Calculated properties

1. Sr2ScRuO6 (Fm-3m): PBEsol (remark: not the ground state; without LO-TO splitting) top zone-centre optical mode 819 cm^-1
2. A15 Nb3Rh: AM05 cell volume per atom 16.8 Å³ per atom [experiment: volume = 16.73 Å³/atom (diffraction)]